{"compound": "Cs2HgTe", "space_group": "Fm-3m, no. 225", "method": "HSE06 hybrid DFT", "calculated band gap [eV]": 2.4}
{"compound": "Ag2Hg2SbZr15", "space_group": "R-3m, no. 166", "method": "r2SCAN+rVV10", "net moment [μB per atom]": 0.0}
{"compound": "AlLiNi2O6 (001) surface", "space_group": "C2/m, no. 12", "system": "spin-paired calculation", "method": "r2SCAN+U+rVV10", "remark": "may be polar", "surface energy [J/m²]": 1.1}
{"compound": "B3Pd16 (110) surface", "space_group": "C2/c, no. 15", "method": "r2SCAN meta-GGA", "work function [eV]": 4.8}
{"compound": "Al2InSb3", "space_group": "P63mc, no. 186", "method": "r2SCAN+rVV10", "energy of formation [eV per atom]": -0.2}
{"compound": "In5O18RhTe3", "space_group": "C2, no. 5", "method": "r2SCAN+rVV10", "net moment [μB per atom]": 0.0}
{"compound": "B2MoS4 (11-20) surface", "space_group": "P3m1, no. 156", "method": "r2SCAN+rVV10", "surface energy [J/m²]": 1.7}
{"compound": "MgGa2GeP4", "space_group": "I-42m", "method": "HSE06 hybrid DFT", "calculated least direct gap [eV]": 2.22, "calculated band gap with spin-orbit coupling [eV]": 2.19}
{"compound": "Mg2O12Sr4TeW", "space_group": "R-3, no. 148", "method": "r2SCAN+rVV10", "density [g/cm³]": 6.10, "energy above competing phases [meV/atom]": -1, "cohesive energy [eV/atom]": 5.68}
{"compound": "BiLi2O6Ta (10-10) surface", "space_group": "R3, no. 146", "method": "band alignment in G0W0 (on r2SCAN's bands)", "remark": "from the mean of two faces 0.7 eV apart; a learned potential puts a cut that couldn't be used 0.31 J/m² lower", "ionisation energy by G0W0 [eV]": 8.56, "electron affinity by G0W0 at the most stable face [eV]": 5.42}
{"compound": "C14 Os2Zr (11-22) surface", "method": "r2SCAN meta-GGA", "work function [eV]": 4.4}
{"compound": "ordered Na0.5Li2.5Ga3.5Al0.5SbTe6", "space_group": "P1, no. 1", "method": "r2SCAN meta-GGA", "electronic permittivity by r2SCAN": 7.44}
{"compound": "Al4Gd3N7O4Si2", "space_group": "P4bm, no. 100", "method": "PBEsol ΔSCF, scaled to measurement", "estimated energy of Ce³⁺'s lowest 4f-5d absorption [eV]": 2.55}
{"compound": "AlAu2BaCs (010) surface", "space_group": "Cmcm, no. 63", "method": "r2SCAN meta-GGA", "work function [eV]": 1.9}
{"compound": "Cu2KS4Si", "space_group": "Pbcm, no. 57", "method": "r2SCAN meta-GGA", "largest atomic moment [μB]": 0.23, "magnetisation [T]": 0.00, "lead of parallel spins over the best other order [meV per magnetic atom]": -3}
{"compound": "AlBe2CuS4", "space_group": "Pc, no. 7", "system": "Ni atom occupying a Cu lattice site (Ni(Cu))", "method": "r2SCAN, against HSE06's band edges", "defect's donor level, below the conduction-band bottom [eV]": 2.97, "defect's deepest level, from the nearer band edge [eV]": 1.36, "defect's acceptor level, above the valence-band top [eV]": 2.59, "defect's classical barrier to capture [eV]": 5.12, "peak energy of the acceptor's emission [eV]": 2.33}
{"compound": "Gd2O6Ru", "space_group": "P-3, no. 147", "method": "r2SCAN meta-GGA", "bulk modulus [GPa]": 141}
{"compound": "B4FeTb (101) surface", "space_group": "Pbam, no. 55", "method": "r2SCAN meta-GGA", "surface energy [J/m²]": 2.5}
{"compound": "CsO2Sc", "space_group": "C2/c, no. 15", "method": "HSE06 hybrid DFT", "calculated band gap [eV]": 4.8}
{"compound": "Al2AsMgSbSe4", "space_group": "P3m1, no. 156", "system": "H in an interstitial position (H(i))", "method": "the study of a defect (r2SCAN+rVV10, against HSE06's band edges)", "defect's formation energy in mid-gap, under the growth that favours it [eV]": 1.15}
{"compound": "γ-Ir2Zn11", "method": "revTPSS", "energy of formation [eV per atom]": -0.2}
{"compound": "cubic double perovskite strontium aluminum tantalate", "method": "RPA on RPBE's orbitals, for PBEsol's lowest face", "surface energy by the RPA [J/m²]": 1.48}
{"compound": "Li4Mg4Sr (100) surface", "space_group": "I4/mmm, no. 139", "method": "r2SCAN meta-GGA", "work function [eV]": 2.7}
{"compound": "Mg3Si2Y4", "space_group": "Amm2, no. 38", "method": "r2SCAN meta-GGA", "shear modulus [GPa]": 29, "Young's modulus [GPa]": 74}
{"compound": "Ag4CdF12Hf2O", "space_group": "C2/m, no. 12", "method": "r2SCAN+rVV10", "density [g/cm³]": 6.82, "energy above competing phases [meV/atom]": 67, "cohesive energy [eV/atom]": 4.70}
{"compound": "MgTe (magnesium telluride)", "space_group": "P-3m1, no. 164", "method": "r2SCAN+rVV10", "density [g/cm³]": 3.81, "energy above competing phases [meV/atom]": 66, "cohesive energy [eV/atom]": 3.12, "experiment": "MgTe (phase not stated): cohesive energy = 132 kcal/mol, or 2.86 eV per atom (four-coordinate structure); MgTe (wurtzite, P63mc): density = 3.86 g/cm³ (calculated (X-ray) density)"}
{"compound": "C35Si37", "space_group": "P3m1, no. 156", "system": "neutral Si-site vacancy (V(Si))", "method": "r2SCAN meta-GGA", "change of the net moment by a vacancy [μB]": 0.00}
{"compound": "Mo2O6W", "space_group": "P42/mnm, no. 136", "method": "r2SCAN+U+rVV10", "density [g/cm³]": 7.39, "energy above competing phases [meV/atom]": -10}
{"compound": "Ho2Ni2Cu", "space_group": "Immm", "system": "(011) surface, no spin", "method": "r2SCAN meta-GGA", "work function [eV]": 3.0}
{"compound": "Cu3VO4 (copper(I) vanadate)", "space_group": "I-42m, no. 121", "method": "r2SCAN+U", "energy of formation [eV per atom]": -1.3}
{"compound": "Fe5H30Mg6Mn3V", "space_group": "P1, no. 1", "method": "r2SCAN meta-GGA", "largest atomic moment [μB]": 3.87, "lead of parallel spins over the best other order [meV per magnetic atom]": -79}
{"compound": "As2Ca8Ga2Se7", "space_group": "P-3m1, no. 164", "method": "r2SCAN+rVV10", "shear modulus [GPa]": 39, "Young's modulus [GPa]": 94}